First-principles data

r2SCAN gives ScCmO₃ in Pnma, no. 62 a largest atomic moment of 6.35 μB, a magnetisation of 0.00 T and a lead of parallel spins over the best other order of -12 meV per magnetic atom. r2SCAN+U predicts that FeTlBr₃ in Pnma, no. 62 has a largest atomic moment of 3.62 μB, a magnetisation of 0.00 T and a lead of parallel spins over the best other order of -1 meV per magnetic atom. r2SCAN gives MnMgSi in P4/nmm, no. 129 a largest atomic moment of 3.30 μB, a magnetisation of 0.00 T, a size of the spin polarisation at Fermi level of 0.0 % and a lead of parallel spins over the best other order of -76 meV per magnetic atom. r2SCAN predicts that FeMnCu₃S₄ in I4̄2m, no. 121 has a largest atomic moment of 4.05 μB, a magnetisation of 0.00 T and a lead of parallel spins over the best other order of -232 meV per magnetic atom. r2SCAN+rVV10 predicts that EuH2S2 in P21/m has a largest atomic moment of 6.79 μB, a magnetisation of 0.87 T and a lead of parallel spins over the best other order of 2 meV per magnetic atom. r2SCAN predicts that CsP2 in R-3m has a largest atomic moment of 0.06 μB, a magnetisation of 0.04 T, a size of the spin polarisation at Fermi level of 91 % and a lead of parallel spins over the best other order of 6 meV per magnetic atom. r2SCAN+U predicts that RuCrCl₆ in P3̄1m, no. 162 (remark: the magnetic order is undecided) has a largest atomic moment of 2.73 μB, a magnetisation of 0.00 T and a lead of parallel spins over the best other order of 0.0 meV per magnetic atom. r2SCAN gives TiKCl₃ in Pnma, no. 62 a largest atomic moment of 1.39 μB, a magnetisation of 0.00 T and a lead of parallel spins over the best other order of -150 meV per magnetic atom. In experiments on Cr2HgSe4 (Fd-3m), the ordered moment is 3 μB (for Cr, 2 K, saturation magnetization per Cr ion) and the net moment is 0.857 μB/atom (give or take 0.1, at 2 K, by magnetometry, on a single crystal). r2SCAN predicts that Cr₂HgSe₄ in Imma, no. 74 has a largest atomic moment of 3.03 μB, a magnetisation of 0.44 T, a size of the spin polarisation at Fermi level of 100 % and a lead of parallel spins over the best other order of 22 meV per magnetic atom. r2SCAN predicts that Ga₄NiGd in Cmcm, no. 63 has a largest atomic moment of 7.06 μB, a magnetisation of 0.00 T, a size of the spin polarisation at Fermi level of 0.0 % and a lead of parallel spins over the best other order of -8 meV per magnetic atom. r2SCAN+rVV10 gives ZrCuI₆ in C2, no. 5 a largest atomic moment of 0.35 μB, a magnetisation of 0.00 T and a lead of parallel spins over the best other order of -2 meV per magnetic atom. r2SCAN gives MoCrO₃ in R3c, no. 161 a largest atomic moment of 2.20 μB, a magnetisation of 0.00 T and a lead of parallel spins over the best other order of -176 meV per magnetic atom. r2SCAN gives CeNaCs₂F₆ elpasolite a largest atomic moment of 0.93 μB, a magnetisation of 0.06 T and a lead of parallel spins over the best other order of 0.0 meV per magnetic atom. PBE gives Zn₂Pd₃Cr in P4/mmm, no. 123 a largest atomic moment of 3.04 μB, a magnetisation of 0.00 T, a size of the spin polarisation at Fermi level of 0.0 % and a lead of parallel spins over the best other order of -364 meV per magnetic atom. r2SCAN predicts that LiMn2Ge in P4/nmm has a largest atomic moment of 3.87 μB, a magnetisation of 0.00 T, a size of the spin polarisation at Fermi level of 0.0 % and a lead of parallel spins over the best other order of -81 meV per magnetic atom. r2SCAN predicts that RuNaCs₂Cl₆ in P3̄m1, no. 164 has a largest atomic moment of 0.75 μB, a magnetisation of 0.04 T and a lead of parallel spins over the best other order of 0.0 meV per magnetic atom. PBE predicts that Co₃P in I4̄, no. 82 has a largest atomic moment of 1.41 μB, a magnetisation of 0.78 T, a size of the spin polarisation at Fermi level of 55 % and a lead of parallel spins over the best other order of 25 meV per magnetic atom. r2SCAN predicts that CoY₂N₃ in Immm, no. 71 (remark: the magnetic order is undecided) has a largest atomic moment of 1.42 μB, a magnetisation of 0.31 T, a size of the spin polarisation at Fermi level of 81 % and a lead of parallel spins over the best other order of 0.0 meV per magnetic atom. r2SCAN predicts that GdCa₂SiBr₃ in P4/mmm, no. 123 (remark: the magnetic order is undecided) has a largest atomic moment of 7.02 μB, a magnetisation of 0.39 T, a size of the spin polarisation at Fermi level of 55 % and a lead of parallel spins over the best other order of 1.7 meV per magnetic atom. r2SCAN+rVV10 gives KV2O2F5 in I4/mmm a largest atomic moment of 0.71 μB, a magnetisation of 0.00 T and a lead of parallel spins over the best other order of -20 meV per magnetic atom. r2SCAN+U predicts that Cs6FeMo2O10 in P-1 has a largest atomic moment of 3.11 μB, a magnetisation of 0.00 T and a lead of parallel spins over the best other order of -143 meV per magnetic atom. r2SCAN gives LuMnGa in P4/nmm a largest atomic moment of 3.75 μB, a magnetisation of 0.00 T, a size of the spin polarisation at Fermi level of 0.0 % and a lead of parallel spins over the best other order of -157 meV per magnetic atom. PBE gives WVC₂ in P6₃/mmc, no. 194 a largest atomic moment of 0.47 μB, a magnetisation of 0.00 T, a size of the spin polarisation at Fermi level of 0.0 % and a lead of parallel spins over the best other order of -9 meV per magnetic atom. r2SCAN gives FeZr₂Sb₂ in Pmc2₁, no. 26 a largest atomic moment of 2.23 μB, a magnetisation of 0.00 T, a size of the spin polarisation at Fermi level of 0.0 % and a lead of parallel spins over the best other order of -46 meV per magnetic atom. r2SCAN+rVV10 gives CrRb₂Br₂Cl₂ in Cmce, no. 64 (remark: the magnetic order is undecided) a largest atomic moment of 3.46 μB, a magnetisation of 0.22 T and a lead of parallel spins over the best other order of 0.0 meV per magnetic atom. r2SCAN+U predicts that WOCl₂ in C2/c, no. 15 has a largest atomic moment of 1.23 μB, a magnetisation of 0.00 T and a lead of parallel spins over the best other order of -1.7 meV per magnetic atom. In experiments on Au4Mn (I4/m), the saturation moment per atom is 0.83 μB (macroscopic magnetization). In experiments on Au4Mn (I4/m), the ordered moment is 4.15 μB (for Mn, ordered alloy). PBE gives Au₄Mn in Pnma, no. 62 a largest atomic moment of 4.05 μB, a magnetisation of 0.56 T, a size of the spin polarisation at Fermi level of 21 % and a lead of parallel spins over the best other order of 27 meV per magnetic atom. r2SCAN gives Ni₈H in Fm3̄m, no. 225 a largest atomic moment of 0.86 μB, a magnetisation of 0.73 T, a size of the spin polarisation at Fermi level of 79 % and a lead of parallel spins over the best other order of 91 meV per magnetic atom. PBE gives In₈IrCe₂ in P4/mmm, no. 123 a largest atomic moment of 0.75 μB, a magnetisation of 0.00 T, a size of the spin polarisation at Fermi level of 0.0 % and a lead of parallel spins over the best other order of -3 meV per magnetic atom. r2SCAN+rVV10 gives Fe2S in Cmcm a largest atomic moment of 3.12 μB, a magnetisation of 1.45 T, a size of the spin polarisation at Fermi level of 9 % and a lead of parallel spins over the best other order of 0.0 meV per magnetic atom. r2SCAN gives Pt₄Sc₅Li₃Si₄ in P4̄3m, no. 215 a largest atomic moment of 0.70 μB, a magnetisation of 0.10 T, a size of the spin polarisation at Fermi level of 98 % and a lead of parallel spins over the best other order of 3 meV per magnetic atom. r2SCAN gives VBaO₃ in Pm3̄m, no. 221 a largest atomic moment of 0.87 μB, a magnetisation of 0.19 T and a size of the spin polarisation at Fermi level of 100 %.